compound; space group; theory; calculated Eg (direct) [eV]; bandgap calculated with spin–orbit coupling (SOC) [eV]; density ρ [g/cc]; energy relative to competing phases [meV/atom]; measured
SrTaO2N; P212121; HSE06+D3; 2.11; 2.04; 8.20; -34; "SrTaO2N (I4/mcm): band gap 2.1 eV; SrTaO2N (alloy, I4/mcm): band gap 2.2 eV"